First-principles data

crystal & symmetry & case & theory & remark & result & lab value \\
\hline
PdAuSb$_{8}$ & C222 & - & PBE & doubtful & electronic DOS in a window of about ±0.2 eV centered on the Fermi energy 0.531 states/eV per atom & - \\
TiSnO$_{4}$ & P2$_{1}$ & - & PBE & - & volumetric mass density 2.657 g/cm³; mean nearest-neighbour (NN) spacing 1.860 Å; lattice parameter a 5.985 Å; unit-cell parameter b 5.820 Å; unit-cell parameter c 8.276 Å; conventional-cell β 91.23 deg & - \\
MoCrB$_{4}$ & P6/mmm & +1.5% uniaxial deformation along [1$\bar{1}$00] & PBE & - & V/N 8 Å³ per atom & - \\
MgCdZn$_{2}$Se$_{4}$ & Pm & - & PBE & - & average electron effective mass 0.11 mₑ & - \\
AlNb3 & Fm-3m & - & PET-MAD-S 1.6 (machine-learned potential) & - & heat of formation -0.1 eV atom⁻¹ & AlNb3 (Pm-3n): formation enthalpy = -77 kJ/mol (powder, 298 K, Knudsen effusion vapour pressure) \\
Heusler Rh$_{2}$MnSn & - & - & PBE & - & heat of formation -0.4 eV atom⁻¹ & - \\
HoFe5Al7 & Imm2, No. 44 & - & PBE & - & lattice parameter a 5.009 Å; unit-cell parameter b 8.644 Å; unit-cell parameter c 8.634 Å & - \\
Fe3CoB4 & Pm & - & PET-OMat-S (machine-learned potential) & - & Voigt–Reuss–Hill shear modulus 144.2 GPa; Hill-averaged Young's modulus 365.8 GPa; Voigt-Reuss-Hill Poisson ratio ν$_{VRH}$ 0.269; polycrystalline longitudinal sound velocity 8.022 km/s; v$_{t}$ (polycrystal) 4.513 km/s; θ$_{D}$^el 750.3 K & - \\